- ScZrP2 in R-3m: LDA theoretical band gap E_g 0.00 eV
- LaSeF in R-3m: GW (G₀W₀@r2SCAN) theoretical band gap E_g 3.37 eV [lab value: LaSeF (P4/nmm): band gap 2.2 eV]
- K2CaH3F in Immm: LDA theoretical band gap E_g 2.88 eV
- HfZrSn2Se4Te4 in C2/m: HISS theoretical band gap E_g 0.00 eV
- PdAuAgIn2 in P3m1: HSE theoretical band gap E_g 0.00 eV
- W2RuPt in P4/mmm: MS2 theoretical band gap E_g 0.00 eV
- Ba2CaWO6 in I4/m: LDA theoretical band gap E_g 2.94 eV [lab value: optical gap 3.6 eV (at room temperature, from the onset of optical absorption)]
- CaMgIn in P4/nmm, external pressure of 2 GPa: GGA-PBEsol theoretical band gap E_g 0.00 eV